First-principles data

Crystal, Space group, System, Functional, Remark, Result, experiment
Mg2SnSiO6, R3, "Fe substituting for Si, 1 in 4", DFT (PBEsol), -, net magnetic moment of the simulation cell (spin only) 2 μB; largest on-site spin moment 1.726 μB, -
CuRu3, Pm-3m, -, DFT (PBE), doubtful: it includes the strain energy of another functional's geometry, mixing energy relative to Cu and Ru in the Fm-3m structure 280.6 meV per atom, -
Al3YN4, "Cmmm, no. 65", -, PW91, -, cell volume per atom 10.2 Å^3/atom, -
hcp Co, P63/mmc, "(0001) surface, 11.9 Å film", DFT (PBE), -, vacuum work function 5.02 eV, "work function 5.1 eV (hcp, (0001) face, 300 K, photoemission)"
Sn6CuAu5, "R-3, no. 148", -, DFT (PBE), -, lattice parameter a 7.599 Å; c 16.65 Å, -
NiPd2RuGe2, "P-4m2, no. 115", -, r2SCAN meta-GGA, -, density of states N(E) averaged over approximately E_F ± 0.2 eV 0.739 states/eV per atom, -
AuAgCs2I3Cl3, "Fmm2, no. 42", -, DFT (PBE), doubtful, calculated energy gap 0.95 eV, -
TaSiC2, "P3m1, no. 156", "substitutional Nb on the Ta site, 1 in 9", DFT (PBEsol), -, ΔE_sub 0.11 eV, -
TiZrSi2, "Pmn21, no. 31", "(100) surface, 7.4 Å film", DFT (PBE), -, vacuum work function 3.72 eV, -
TiZrTe4, "P2/m, no. 10", "two-dimensional structure, 2 layers", PBE+D3(BJ), -, mean nearest-neighbor separation 2.796 Å; thickness d from the bottommost to the topmost atom 10.17 Å; average interlayer spacing 6.516 Å, -
Sn3ZrS8, "P-3m1, no. 164", -, r2SCAN+D3(BJ), -, density ρ 4.233 g/cm³; mean nearest-neighbor separation 2.570 Å; lattice parameter a 7.334 Å; c 5.926 Å; avg. distance from S to its 3 NNs 2.574 Å, -
Ge3Si3N8, "C2, no. 5", "neutral vacancy on the Si sublattice (site 1 of 2), 28-atom cell", PBE+D2, -, net magnetic moment of the simulation cell (spin only) 4 μB; largest on-site spin moment 0.480 μB, -
GeSb2Se2Te2, "R3m, no. 160", "two-dimensional structure, 1 layer", rev-vdW-DF2, doubtful, electron affinity χ 5.50 eV, -
Ga3AsSb2, "I-4m2, no. 119", "neutral vacancy on the As sublattice, 30-atom cell, from the pure elements", PBEsol+D3, doubtful: it includes the strain energy of another functional's geometry, ΔE_f 3.14 eV, -
GeSiCSn, P3m1, "(11-20) surface, 7.4 Å film", DFT-LDA, -, electron affinity χ 4.53 eV, -
Pt2Si3, "P63/mmc, no. 194", "(0001) surface, 6.0 Å film", PET-OMAD-S (machine-learned potential), -, specific surface energy 1.30 J/m², -
NiHfSi2, "Pmn21, no. 31", "(100) surface, 5.7 Å film", DFT (PBE), -, density of states N(E) averaged over approximately E_F ± 0.2 eV 0.595 states/eV per atom, -
ZnPbSSe, "P3m1, no. 156", "(11-20) surface, 5.9 Å film", DFT (PBEsol), "doubtful: the cells may differ in a second way, such as a distortion that only some of them made, so their differences needn't come from the stated change", electron affinity χ 3.57 eV, -
Si2N2O, -, "(110) surface slab, about 14 Å thick", revPBE+D3, -, electron affinity χ 2.72 eV, -
NiSbTe4, "P2/m, no. 10", "neutral vacancy on the Ni sublattice, 24-atom cell, from the pure elements", PET-OMat-S (machine-learned potential), -, ΔE_f 0.83 eV, -
alpha-SnO, "P4/nmm, no. 129", "substitutional F on the O site, 1 in 16", PBE+D3(BJ), -, ΔE_sub -0.13 eV, -
Sb4S3Se3, Pm, "sheet, 1 layer", PBE+D3(BJ), -, E_form -0.19 eV/atom, -
AlIn2As2Sb, "Imm2, no. 44", "(010) surface, 8.6 Å film", rSCAN, -, calculated energy gap 0.93 eV, -
ZnCd4Te5, "R3m, no. 160", -, r2SCAN meta-GGA, -, hole effective mass (harmonic mean over directions) 0.220 m_e, -